First-principles data

C40 VSi2 (P6422), (0001) surface, 10.5 Å film by DFT (PBEsol) => surface energy σ 2.37 J m⁻²
half-Heusler MnPtSn, point defect Ir_Pt, with 25% iridium by DFT (LDA) => DOS near E_F (about ±0.4 eV) 0.666 states/eV per atom, spin polarisation of the electronic states near the Fermi level -10.43 %, total magnetic moment per cell 13.36 Bohr magnetons, highest spin moment of any atom 3.324 Bohr magnetons
tetragonal Ge₂CO₂ (I4̄m2), neutral point defect v_Ge, periodic cell with 25 atoms by PBE+D3(BJ) => average outward displacement of the defect's nearest neighbors 0.127 Å, greatest distance moved by any host atom 0.442 Å
B27 FeB by DFT (PBE) => DOS near E_F (about ±0.2 eV) 0.760 states/eV per atom, spin polarisation of the electronic states near the Fermi level -63.33 %, highest spin moment of any atom 1.300 Bohr magnetons [expt.: ordered moment 1.1 μB (for Fe, 4 K, magnetisation)]
Ta (Im-3m), (110) surface, 16.4 Å film by DFT (PBE) => DOS near E_F (about ±0.2 eV) 1.316 states/eV per atom
FeB₄, (010) film, ~8 Å thick, outermost B replaced by P by DFT (PBEsol) => mean nearest-neighbour (NN) spacing 1.784 Å, height difference Δz between the highest and lowest atoms 8.149 Å, shortest interatomic distance between a substituted site and the remainder of the film 1.933 Å
zinc-blende InP (F-43m), (110) surface, 4.2 Å film by HSE06@PBE => theoretical bandgap energy 2.38 eV [expt.: bulk InP (F-43m): band gap 1.35 eV (300 K)]
SnCu, (10-10) film, ~7 Å thick, outermost Sn replaced by Au by DFT (PBEsol) (remark: doubtful) => DOS near E_F (about ±0.2 eV) 0.418 states/eV per atom
trigonal AlBN₂ (P3m1), (112̄0) facet, film 8.6 angstroms in thickness by HSE06@PBE => theoretical bandgap energy 3.91 eV
Sn2Ge3SiN8 (C2/m), neutral Ge vacancy (6-fold site), 28-atom cell by DFT (PBEsol) => theoretical largest gap near E_F 0.581 eV, theoretical E_LUMO − E_HOMO 0.000 eV
MoSeTe (Pmn21) by r2SCAN+D3(BJ) => DOS near E_F (about ±0.4 eV) 0.277 states/eV per atom
B1 LiCl, (001) facet, film 12.9 angstroms in thickness by hybrid DFT (HSE06) => electron affinity 1.01 eV
orthorhombic TaMo₄ (Fmmm), (010) facet, film 8.9 angstroms in thickness by DFT (LDA) => WF 4.89 eV
Cd3ZnO4 (C2/m), (010) surface, 4.9 Å film by PBE+D3(BJ) (remark: doubtful: the gap is so narrow that the bands may be crossed or inverted) => theoretical direct gap E_g,dir 0.071 eV [expt.: bulk Cd3ZnO4 (alloy, Fm-3m): optical gap 2.8 eV]
monoclinic MoPtS₃Se (Pm), sheet, 3 ML by DFT (LDA) (remark: doubtful) => WF 5.66 eV
orthorhombic Rb₂S₃ (Cmc2₁), (100) facet, film 7.4 angstroms in thickness by PBE+D3(BJ) => theoretical bandgap energy 1.73 eV
trigonal ordered W₀.₅Mo₀.₅Se₁.₅Te₀.₅ (P3m1), neutral point defect v_Mo (next to 6 Se), periodic cell with 36 atoms by SCAN (remark: doubtful: the moment doesn't fit the electron count, so bands are partly filled on this k-mesh) => total magnetic moment per cell 1.123 Bohr magnetons, highest spin moment of any atom 0.132 Bohr magnetons
orthorhombic ordered Al₀.₅In₀.₂₅Ga₀.₂₅As₀.₅Sb₀.₅ (Pmm2) by PBE+D3(BJ) => atomic volume 27.6 Å3/atom
monoclinic BaTeO₃ (P2₁/m), (001) facet, film 6.8 angstroms in thickness by HSE06@PBE => theoretical direct gap E_g,dir 5.138 eV [expt.: bulk BaTeO3 (P21/m): smallest direct gap 3.8 eV (powder, diffuse reflectance)]
monoclinic TaMoSe₄ (Cm), sheet, 2 ML by PBE+D3(BJ) => WF 5.42 eV
NiCu (P-6m2), Fe substituting for Ni, 1 in 18 by PET-OMat-S (machine-learned potential) => substitution energy E_sub 0.13 eV
monoclinic Ag₂CuSn (P2₁/m) by r2SCAN+SOC (remark: doubtful: it includes the strain energy of another functional's geometry) => ΔH_f 0.08 eV atom⁻¹
rhombohedral HfNbCN (R3m), (112̄0) facet, film 6.3 angstroms in thickness by r2SCAN+rVV10 => WF 3.58 eV
tetragonal TaSiAs (P4/nmm), (100) facet, film 8.8 angstroms in thickness by DFT (LDA) => theoretical bandgap energy 0.00 eV
hexagonal ordered W₀.₇₅Mo₀.₂₅Se₂ (P6̄m2), neutral point defect v_Se (site 1 of 4), 36-atom supercell, referenced to the pure elements by rev-vdW-DF2 => formation energy 3.05 eV
tetragonal BaWO₄ (I4₁/amd), (110) facet, film 8.5 angstroms in thickness by DFT (PBE) => surface energy σ 0.46 J m⁻²
Al4MgZnO8 (F-43m) by DFT (PBE) => compression modulus 186 GPa
hexagonal WN (P6₃mc), (101̄0) facet, film 5.0 angstroms in thickness by DFT (PBE) => surface energy σ 1.16 J m⁻²
FeB-type TiB, (001) facet, film 4.5 angstroms in thickness by DFT (LDA) => WF 4.06 eV
orthorhombic ordered SrNiSi₀.₅Ge₀.₅ (Pmm2), neutral point defect v_Ge, 24-atom supercell, referenced to the pure elements by DFT (PBE) (remark: doubtful: it includes the strain energy of another functional's geometry) => formation energy 1.86 eV
2H-LiNbS₂, (112̄0) facet, film 8.4 angstroms in thickness by HSE06@PBE => theoretical bandgap energy 0.51 eV
rhombohedral ordered In₀.₅Al₀.₅P₀.₅As₀.₅ (R3m) by hybrid DFT (HSE06) => theoretical bandgap energy 1.39 eV